HSE03 run on HfZrO4 (space group I41/a), (110) surface, 5.4 Å film finished: ionization potential (IP) = 6.01 eV
HSE run on YLuSe2F2 (space group R-3m), (11-20) surface, 6.1 Å film finished: ionization potential (IP) = 5.47 eV
GGA-PBE run on zincblende Sn0.5Ge0.5(110) slab, 6.6 Å film, hydrogen-capped finished: ionization potential (IP) = 4.66 eV
LDA run on antifluorite Li2Se(111) slab (space group #225), 10.3 Å film finished: ionization potential (IP) = 4.74 eV
LDA run on Ge2N2O (space group Cmc21), (010) surface, 5.8 Å film finished: ionization potential (IP) = 6.65 eV
r²SCAN run on InGaPAs (space group P3m1), (11-20) surface, 8.1 Å film finished: ionization potential (IP) = 5.45 eV
GGA-PBE run on CuLaOS(11-20) slab (space group #187), 6.0 Å film finished: ionization potential (IP) = 3.63 eV
GGA-PBEsol run on rhombohedral In2O3(0001) slab, 4.9 Å film finished: ionization potential (IP) = 5.64 eV; vs lab value: In2O3 (Ia-3): ionisation energy 8.15 eV
r²SCAN run on chalcopyrite CuInSe2 (space group I-42d), (110) surface, 8.2 Å film finished: ionization potential (IP) = 5.17 eV; vs lab value: CuInSe2 (I-42d): ionisation energy 5.65 eV (single crystal, (011) face, photoelectron spectroscopy)
LDA run on WSSe (space group P-3m1), sheet, 2 layers finished: ionization potential (IP) = 4.47 eV
GGA-PBE run on rocksalt PbS(001) slab, 17.7 Å film finished: ionization potential (IP) = 4.33 eV; vs lab value: PbS (Fm-3m): ionisation energy 5 eV (photoemission threshold)
HSE06@PBE run on rocksalt NaBr(001) slab, 12.1 Å film finished: ionization potential (IP) = 7.27 eV
GGA-PBE run on stishovite (SiO2), (100) facet, 12.6 Å film finished: ionization potential (IP) = 8.56 eV; vs lab value: SiO2 (amorphous): ionisation energy 9.4 eV
r2SCAN+D4 run on Zn2SrSb2(10-11) slab (space group #164), 6.9 Å film finished: ionization potential (IP) = 4.45 eV
AM05 run on Ga3As2Sb (space group P3m1), (11-20) surface, 8.4 Å film finished: ionization potential (IP) = 4.70 eV
GGA-PBEsol run on VNbO4(110) slab (space group #109), 4.7 Å film finished: ionization potential (IP) = 5.07 eV